Computed values

Task: estimate the SevenNet-0 (machine-learned potential) result for NbMnCoAl in F-43m.
Answer: compression modulus 188 GPa

When unstrained RbCdF3 (Pm-3m) is measured, the bulk modulus is 61.4 GPa (adiabatic).
Q: What does PBEsol give for RbCdF3 in Pm-3m (in the RbMnF3 lattice)?
A: The compression modulus is 120 GPa.

Task: estimate the PET-MAD-S 1.6 (machine-learned potential) result for YMg2 in P6/mmm.
Answer: compression modulus 34 GPa

In the lab, SiCo (P213) shows a bulk modulus of 207 GPa.
Q: What does r2SCAN give for CsCl-type SiCo in Pm-3m (remark: doubtful: the cell is unstable against strain in DFT)?
A: The compression modulus is 217 GPa.